Compound, Space group, observed, Theory, Cell volume per atom [A^3/atom]
PdAuZnIn, F4̄3m, -, r2SCAN, 17
Sc₂Ir₂Ga₃Ge, Cm, -, r2SCAN, 17
NaGaPo₂, I4/mcm, -, r²SCAN+rVV10, 30
Ni₂Zn₂Ge, P3̄m1, -, r2SCAN, 13
K2TlMoF6, P21/c, -, r²SCAN+U, 18
NaAgBe₂F₆, C2/c, -, r2SCAN, 12
FeCo₂Ni₅, Pbam, -, r2SCAN, 11
C12H19O4P, P21, -, r²SCAN+rVV10, 9
TaFe₂Pt₉, P4/mmm, -, r2SCAN, 15
BaCdGaF7, C2/c, "volume 13.90 Å³/atom (293 K, diffraction)", r2SCAN, 14
LiPb2IO6, C2/m, -, r2SCAN, 13
BaNiPu₂S₄, Cmcm, -, r2SCAN, 23